Simulation summary

Formula & Space group & Functional & Remark & Result & observed \\
\hline
calcium metagermanate perovskite & Pnma, No. 62 & PBE0 & - & lattice constant a 5.281 Å; lattice parameter b 7.440 Å; c 5.255 Å & a = 5.261, b = 5.27, c = 7.447 Å (orthorhombic GdFeO3-type perovskite, single crystal, 300 K, Pbnm setting, single-crystal X-ray diffraction, on the paper's own axes) \\
monoclinic gold(III) chloride (AuCl$_3$) & P2$_1$/c, No. 14 & revTPSS & it relaxed far from the starting structure & lattice constant a 8.416 Å; lattice parameter b 12.140 Å; c 6.888 Å; ∠(a, c) 116.71 ° & a = 6.57, b = 11.04, c = 6.44 Å (X-ray cell quoted from Acta Cryst. 11, on the paper's own axes) \\
C15 YRh$_2$ & - & revTPSS & - & lattice constant a 7.465 Å & a = 7.489 Å (C15 (MgCu2 type)) \\
monoclinic Cs$_2$Hg$_3$I$_8$ & Cm, No. 8 & BLYP & it relaxed far from the starting structure & lattice constant a 8.070 Å; lattice parameter b 23.932 Å; c 9.128 Å; ∠(a, c) 111.01 ° & - \\